DFT results

We ran TM on tetragonal HfO8Zr3 (No. 89) (remark: doubtful: it includes the strain energy of another functional's geometry) and found that its energy of mixing from ZrO2 and HfO2 in the P4/nbm structure is 1.956 meV/atom. When a neutral Y vacancy (VY) in hexagonal Ni2YZn3 (No. 191) (36-atom supercell, elemental reference states) is calculated with MACE-MPA-0 (machine-learned potential), the defect formation energy is 3.53 eV. When a neutral Ti-on-Sr antisite (TiSr) in cubic O6RuSr2Ti (No. 225) (40-atom supercell, elemental reference states) is calculated with SevenNet-0 (machine-learned potential), the defect formation energy is 0.49 eV. When reidite (zirconium(IV) silicate) is calculated with DD-RSH-CAM, the computed widest gap near the Fermi level is 7.351 eV and the computed gap between filled and empty levels is 7.351 eV. Experimentally, ZrSiO4 (I41/amd) has a band gap of 7.1 eV (estimate from synchrotron-excited luminescence spectra). When orthorhombic Al2CdIr21 (No. 71) is calculated with PET-MAD-S 1.6 (machine-learned potential), the shear modulus (Hill average) is 141.2 GPa, the Young's modulus (Hill average) is 357.8 GPa, the highest zone-centre vibration of the computed cell is 266.9 cm⁻¹, the energy of mixing from Ir7Cd and Ir7Al in the Fm-3m structure is -9.281 meV/atom, the Poisson's ratio (Hill average) is 0.267 and the longitudinal speed of sound in a polycrystal is 4.675 km/s. We ran DFT-PBEsol on Se replacing Te (SeTe) in monoclinic AlCsTe2 (No. 15) (1 of 24 replaced) and found that its computed widest gap near the Fermi level is 2.010 eV and its computed gap between filled and empty levels is 2.010 eV. We ran DFT-PBEsol on the (010) facet of orthorhombic Co5Ga6Ni (No. 65) (6.0 Å thick) and found that its work function is 4.94 eV. We ran DFT-HSE06 on the (001) facet of orthorhombic Ag2GeK2S4 (No. 70) (5.2 Å thick) and found that its ionization energy is 5.70 eV. We ran r2SCAN+rVV10 on Rh3PtGa2 (P2/m) and found that its density of states within about 0.4 eV of the Fermi level is 0.662 states/eV per atom. We ran DFT (LDA) on the (11-20) facet of hexagonal Mg5Zn (No. 187) (4.7 Å thick) (remark: doubtful) and found that its density of states within about 0.2 eV of the Fermi level is 0.607 states/eV per atom. We ran rev-vdW-DF2 on NbAu2 (Cmcm) and found that its density of states within about 0.2 eV of the Fermi level is 0.571 states/eV per atom. We ran DFT-r2SCAN on the (001) facet of monoclinic C2CrSc2 (No. 12) (22.0 Å thick) and found that its density of states within about 0.2 eV of the Fermi level is 0.593 states/eV per atom. We ran DFT-r2SCAN on Fe substituting for Al (5-fold site) in La2CuGa4Al3 (C222) (1 in 9) and found that its lattice constant a is 6.097 Å, its lattice constant b is 6.091 Å, its lattice constant c is 10.62 Å, its mean distance from the doped site to its 5 nearest neighbours is 2.450 Å and its change in volume per atom is -0.893 %. We ran DFT-HSE06 on tetragonal CaTiO3 (I4/mcm) and found that its computed band gap is 3.82 eV. In experiments on CaTiO3 (Pnma), the band gap is 3.5 eV (powder). We ran DFT-HSE06 on Hg substituting for Al in AgAlSnSe4 (Imma) (1 in 4) and found that its substitution energy is 2.89 eV. When triclinic Au5BiS4 (No. 2) is calculated with DFT-r2SCAN, the lattice constant a is 4.279 Å, the lattice constant b is 7.665 Å, the lattice constant c is 7.688 Å, the density is 9.307 g/cm³, the mean distance to the nearest neighbour is 2.370 Å and the shortest distance between two atoms is 2.306 Å. When the (010) facet of double perovskite Ca2NiO6W (11.0 Å thick) is calculated with vdW-DF-cx, the net moment is 0.20 μB/atom. When a neutral S vacancy (site 1 of 8) in Ta2WVS8 (P3m1) (36-atom cell) is calculated with PBEsol+DMFT, the largest lasting moment of a d shell in the paramagnet is 0.601 μB and the largest instantaneous moment of a d shell is 1.847 μB. When the (100) surface of CaRu2GeAs (I4mm) (8.4 Å film) is calculated with DFT-r2SCAN, the density of states within about 0.2 eV of the Fermi level is 0.692 states/eV per atom. When tetragonal Co2Fe5NiPt2 (No. 99) is calculated with r2SCAN+rVV10, the computed band gap is 0.00 eV. We ran HISS on the (100) surface of RbCuCl3 (I4/mmm) (10.2 Å film) (remark: doubtful: it includes the strain energy of another functional's geometry) and found that its surface energy is 0.12 J/m2. We ran r2SCAN+SOC on vanadium replacing Ti in tetragonal C3TiZr2 (No. 139) (1 of 5 replaced) and found that its substitution energy is 1.33 eV. We ran DFT-PBEsol on the (110) facet of tetragonal MgN2Zr (No. 141) (11.0 Å thick) and found that its electron affinity is 3.09 eV. When Si replacing P (SiP) in trigonal F2O6P2Sn (No. 147) (1 of 6 replaced) is calculated with DD-r2SCANH, the computed widest gap near the Fermi level is 5.479 eV, the computed gap between filled and empty levels is 3.299 eV, the net spin moment of the cell is 1 μB and the largest spin moment on one atom is 0.317 μB. We ran HISS on the (010) facet of orthorhombic Ag2SeSiTe2 (No. 36) (7.4 Å thick) and found that its computed band gap is 2.23 eV. We ran DFT-r2SCAN on monoclinic Al2Ga3InP6 (No. 5) and found that its energy of formation is -0.56 eV/atom. When Sr2In3GaO8 (R-3m) is calculated with DFT-HSE06, the bulk modulus is 134 GPa. We ran DFT-r2SCAN on monoclinic Ca2GdO3 (No. 12) and found that its density of states within about 0.4 eV of the Fermi level is 0.189 states/eV per atom and its largest spin moment on one atom is 7.022 μB. When Br replacing Se (BrSe) (next to 3 Ta) in trigonal Se4TaZr (No. 164) (1 of 16 replaced) is calculated with r2SCAN+D3(BJ), the density of states within about 0.4 eV of the Fermi level is 0.308 states/eV per atom. When neutral interstitial Li (Li_i) in cubic HfMg4O8Sn (No. 216) (28-atom supercell) is calculated with r2SCAN+rVV10, the computed widest gap near the Fermi level is 2.994 eV and the computed gap between filled and empty levels is 0.000 eV. We ran r2SCAN+D3(BJ)-ATM on the (100) facet of dreyerite (bismuth vanadium tetraoxide) (11.0 Å thick) and found that its computed band gap is 2.75 eV. We ran DFT-PBEsol on orthorhombic FeNiPt5 (No. 44) and found that its density of states within about 0.4 eV of the Fermi level is 1.274 states/eV per atom, its spin polarisation near the Fermi level is -14.08 %, its largest spin moment on one atom is 2.962 μB and its energy of mixing from FeNi6 and FePt6 in the Immm structure is -14.86 meV/atom.